Computed values

hybrid DFT (HSE06) predicts that Na migration by the interstitial mechanism in HfSiO4 (zircon-type, charge +1) (remark: this method missed its lab check) has an energy barrier to migration along [0 0 1] of 0.17 eV.

r2SCAN+rVV10 with HSE06 band edges gives bismuth on the sulfur site in La4Bi2S9 [No. 62] (Wyckoff position 4c at (0.44, 0.25, 0.21), growth conditions giving the defect its lowest formation energy) (remark: further charges may be stable) an E_form at the VBM (q = +3) of -0.25 eV, an E_form at the VBM (q = +2) of 0.56 eV, an E_form at the VBM (q = +1) of 0.99 eV, an E_form at the VBM (q = 0) of 2.10 eV and an E_form at the VBM (q = -1) of 3.17 eV.

r2SCAN+rVV10 with HSE06 band edges gives a missing gallium atom in CuGaTeSe [No. 9] (in the growth limit that most favours this defect) (remark: further charges may be stable) a formation energy (E_F = E_g/2) of 1.22 eV.

In experiments on Y2Cu2O5 (Pnma), the volume is 13.77 Å³/atom (diffraction). DFT (r2SCAN) gives Y2Cu2O5 [No. 62] a cell volume per atom of 13.7 Å³/atom.